RPBE run on triclinic tungsten oxytetrafluoride (WOF₄) (P1̄) (remark: it relaxed far from the starting structure) finished: volume per atom = 22.7 A^3/atom [measured: WOF4 (C2/m): volume = 14.86 Å³/atom (diffraction)]
r2SCANh run on orthorhombic VAg₂I₃O₁₁ (Pbca) finished: heat of formation = -0.71 eV/atom
r2SCAN0 run on orthorhombic ZnErCsSe₃ (Cmcm) (remark: 4f levels left out) finished: calculated band gap = 4.07 eV [measured: optical gap = 2.56 eV (for the face normal to the 10.9 Å axis, at an unstated temperature, by optical absorption, on a single crystal)]
HSE06+D3 run on cubic nickel oxide (NiO) (Fm3̄m) (remark: D3 may have made this false) finished: volume per atom = 9.0 A^3/atom [measured: volume = 9.12 Å³/atom (diffraction)]
revTPSS run on orthorhombic bismuth tantalate (BiTaO₄) (Pnna) finished: length of lattice vector a = 5.671 Å, b lattice parameter = 11.785 Å, c-axis lattice parameter = 4.992 Å [measured: a = 5.638, b = 11.773, c = 4.961 Å (diffraction, on the paper's own axes)]
OFR2 run on vanadium aluminum carbide MAX phase (P6₃/mmc) (remark: the same as without the splitting, since it is a metal in OFR2) finished: maximum phonon frequency at Γ with the non-analytical term correction = 699 cm^-1
PBEsol run on cubic Laves phase Pt₂Tm finished: heat of formation = -1.12 eV/atom
RPBE run on monoclinic FeK₂Ge₃Se₈ (P2₁) (remark: it relaxed far from the starting structure) finished: net magnetization = 0.00 Bohr magnetons per atom
r2SCAN0 run on body-centered cubic sodium finished: volume per atom = 38.0 A^3/atom [measured: volume = 37.71 Å³/atom (5 K, diffraction)]
revPBE+D3 run on zincblende boron phosphide finished: static ε_r = 9.3 [measured: static permittivity = 11 (zincblende, 300 K)]
LAK run on cubic Ru₄LaP₁₂ (Im3̄) finished: volume per atom = 15.9 A^3/atom
HSE06 run on orthorhombic calcium metatantalate (CaTa₂O₆) (Pnma), r2SCAN-optimized structure (remark: on the structure from r²SCAN) finished: high-frequency relative permittivity = 4.26